crystal, space group, system, functional, result, measured
half-Heusler TiPtSn, F-43m, -, DFT-PBEsol, a-axis lattice constant 6.154 angstrom, a = 6.16 Å (diffraction)
Mg2CdSe2S, #36, -, DFT-r2SCAN, a-axis lattice constant 12.54 angstrom; lattice constant b 7.262 angstrom; lattice parameter c 6.805 angstrom, -
BaNiS2, #129, "Al_Ni center, doped with 25% aluminum", DFT-PBEsol, a-axis lattice constant 4.403 angstrom; lattice parameter c 8.810 angstrom; ⟨d⟩ from the doped site to its 5 NNs 2.348 angstrom; volume change per atom 3.523 %, -
MgH2MoO5, #2, -, DFT-PBE, a-axis lattice constant 5.743 angstrom; lattice constant b 5.866 angstrom; lattice parameter c 6.999 angstrom; density 3.050 g/cm^3; average nearest-neighbor distance 1.542 angstrom; Mo–neighbour distance averaged over the 4 closest atoms 1.780 angstrom, "a = 5.662, b = 5.861, c = 6.869 Å (diffraction, on the paper's own axes)"